Crystal  Space group  System  Theory  Result  experiment
wurtzite CdTe  P63mc  +1% biaxial strain in the (11-20) plane  HSE06  theoretical band gap 1.44 eV  CdTe (P63mc): band gap 1.47 eV (film, UV-Vis absorption)
WNbS2Se2  P-6m2  -  r2SCAN+D3(BJ)  lowest optical phonon at the zone centre (negative if imaginary) 23.23 cm⁻¹  -